Computed values

Calculations on t-phase (P42/nmc) Hf0.5Zr0.5O2 with Gd and Ge dopants on 6.25% and 3.12% of the cation sites and compensating vacancies on 1.56% of the O sublattice (σ = 0, single SQS configuration, Zr15Hf14Gd2GeO63) with r2SCAN+rVV10 (remark: not checked against measurements; 4f levels left out) yield a computed band gap (counting any defect levels) of 4.6 eV.
With DFT-HSE06, we obtain for wurtzite-type AlN with calcium substituted on 8.33% and germanium on 8.33% of the cation sites (σ = 0, single SQS configuration, Al40Ca4Ge4N48) (remark: this method missed its lab check) a computed band gap (counting any defect levels) of 3.9 eV.
With r2SCAN+rVV10, we obtain for Lu-doped wurtzite Al0.67Sc0.33N with Lu on 16.7% of cation sites (σ = 0, single SQS configuration, Al24Sc16Lu8N48) (remark: the same calculation in HSE06 missed its lab check) a computed band gap (counting any defect levels) of 3.2 eV.
Calculations on Fe-doped polar orthorhombic ZrO2 (Pca2₁) with Fe on 12.5% of cation sites and charge-compensating vacancies on 3.12% of O sites (σ = 0, single SQS configuration, Zr28Fe4O62) with DFT-HSE06 (remark: not checked against measurements; the polar phase is strongly distorted) yield a computed band gap (counting any defect levels) of 3.6 eV.
With HSE06 on r2SCAN+rVV10 geometries, we obtain for antipolar orthorhombic (Pbca) ZrO2 with Ti on 9.38% of the cation sites (stress-free, one quasi-random Zr29Ti3O64 cell) (remark: not checked against measurements) a computed band gap (counting any defect levels) of 4.6 eV.
Calculations on the antipolar Pbca phase of ZrO2 with Ni substituted on 6.25% of the cation sites and 3.12% of the O sites vacant for charge compensation (σ = 0, single SQS configuration, Zr30Ni2O62) with DFT-r2SCAN (remark: not checked against measurements) yield a computed band gap (counting any defect levels) of 2.5 eV.
Calculations on polar o-HfO2 with 6.25% of the cations replaced by Ti (σ = 0, single SQS configuration, Hf30Ti2O64) with HSE06 on r2SCAN+rVV10 geometries (remark: not checked against measurements) yield a computed band gap (counting any defect levels) of 4.7 eV.
Calculations on Pca2_1 Hf0.5Zr0.5O2:La with 6.25% La on the cation sublattice and 1.56% compensating plus 3.12% uncompensated V_O on the O sublattice (σ = 0, single SQS configuration, Hf15Zr15La2O61) with DFT-HSE06 (remark: not checked against measurements) yield a computed band gap (counting any defect levels) of 1.2 eV.
With DD-PBE0 on r2SCAN+rVV10 geometries, we obtain for TiO2 in the rutile structure with Al on 2 of the Ti sites and 1 O site left vacant in 8 formula units (film orientation: (101), in-plane lattice: clamped to RuO2, space group: P1, configuration: lowest in energy found) (remark: not checked against measurements) a computed band gap of 3.8 eV.
Calculations on Ba-doped polar orthorhombic Hf0.5Zr0.5O2 (Pca2₁) with Ba on 3.12% of cation sites and charge-compensating vacancies on 1.56% of O sites ((111)-oriented film at +3% biaxial strain, single Zr16Hf15BaO63 special quasirandom structure) with HSE06 on r2SCAN+rVV10 geometries (remark: not checked against measurements) yield a computed band gap (counting any defect levels) of 5.3 eV.
Calculations on wurtzite GaN with 25% Sc on the cation sublattice, the Sc atoms filling neighboring basal planes in turn (Ga36Sc12N48 supercell, cell shape and volume relaxed to zero stress) with r2SCAN+rVV10 (remark: the same calculation in HSE06 missed its lab check) yield a computed band gap (counting any defect levels) of 2.6 eV.
With DFT-PBEsol, we obtain for the antipolar Pbca phase of Hf0.5Zr0.5O2 with In substituted on 12.5% of the cation sites and 3.12% of the O sites vacant for charge compensation (σ = 0, single SQS configuration, Hf14Zr14In4O62) (remark: not checked against measurements) a computed band gap (counting any defect levels) of 3.5 eV.
Calculations on GaN, layered hexagonal, buckling suppressed by constraint, La dopant on 16.7% of cation sites (lattice-matched in plane to wurtzite (0001), biaxially strained by 0%, one SQS supercell (Ga40La8N48)) with DFT (LDA) (remark: the same calculation in HSE06 missed its lab check) yield a computed band gap (counting any defect levels) of 1.1 eV.
With DD-PBE0 on r2SCAN+rVV10 geometries, we obtain for O4SnSr2 (space group P42/ncm, No. 138) a computed band gap of 5.4 eV. When O4SnSr2 (Cmce) is measured, the optical gap is 4.6 eV (roughly, at an unstated temperature, by optical absorption).
With DFT-HSE06, we obtain for Be-doped, O-deficient tetragonal ZrO2 (P42/nmc) with Be on 6.25% of cation sites and compensating vacancies on 3.12% of O sites (σ = 0, single SQS configuration, Zr30Be2O62) (remark: not checked against measurements; the tetragonal cell is distorted, and is tetragonal only on average) a computed band gap (counting any defect levels) of 5.6 eV.
Calculations on polar orthorhombic (Pca21) Hf0.5Zr0.5O2 with Al on 3.12% of the cation sites, Ga on 3.12% of the cation sites and compensating vacancies on 1.56% of the O sites (stress-free, one quasi-random Hf15Zr15AlGaO63 cell) with DFT-HSE06 (remark: not checked against measurements) yield a computed band gap (counting any defect levels) of 5.2 eV.
Calculations on Sr-site-substituted SrZrO3 in the perovskite structure (4 Ca per 8 f.u.) (one quasi-random cell, stress-free, space group Pm) with HSE06 on r2SCAN+rVV10 geometries (remark: not checked against measurements) yield a computed band gap of 5.5 eV.
Calculations on (Ca, Ge) co-doped layered hexagonal GaN with 8.33% Ca and 8.33% Ge on the cation sites, layers held flat (σ = 0, single SQS configuration, Ga40Ca4Ge4N48) with HSE06 on r2SCAN+rVV10 geometries (remark: this method missed its lab check) yield a computed band gap (counting any defect levels) of 2.4 eV.
With HSE06 on r2SCAN+rVV10 geometries, we obtain for Ca-doped polar orthorhombic Hf0.5Zr0.5O2 (Pca2₁) with Ca on 9.38% of cation sites and charge-compensating vacancies on 4.69% of O sites (zero stress, one Zr15Hf14Ca3O61 SQS supercell, best unconstrained minimum-energy path found for switching 32 f.u.) (remark: a more distorted form of the stress-free polar phase is lower) a computed band gap (at the transition state) of 5.3 eV.
With r2SCAN+rVV10, we obtain for rutile TiO2 with 2 In for Ti and 2 Ta for Ti in 8 formula units (lowest arrangement found, stress-free, space group Ima2) (remark: not checked against measurements) a computed band gap of 2.6 eV.
Calculations on MgO:Be (rock salt, 4 Be_Mg in 16 f.u.) (one SQS supercell relaxed to zero stress, P1 symmetry) with DD-PBE0 on r2SCAN+rVV10 geometries (remark: not checked against measurements) yield a computed band gap of 7.9 eV.
With DFT (LDA), we obtain for Ca-doped monoclinic ZrO2 (P21/c) with Ca on 3.12% of cation sites and charge-compensating vacancies on 1.56% of O sites (on a (111) polar-phase template at +3% epitaxial strain, in its own energetically favored orientation, one Zr31CaO63 quasirandom configuration) (remark: not checked against measurements) a computed band gap (counting any defect levels) of 3.5 eV.
With HSE06 on r2SCAN+rVV10 geometries, we obtain for wurtzite GaN with La on 25% of the cation sites (stress-free, one quasi-random Ga36La12N48 cell, uniform polarization reversal through the layered hexagonal structure) a computed band gap (at the transition state) of 1.9 eV.
Calculations on Sc,Ta-codoped polar orthorhombic HfO2 (Pca2₁) with 12.5% Sc and 12.5% Ta on the cation sites (at zero stress, one Hf24Sc4Ta4O64 SQS realization, spatially uniform switching, roles of polar and spacer layers exchanged) with HSE06 on r2SCAN+rVV10 geometries yield a computed band gap (at the transition state) of 5.6 eV.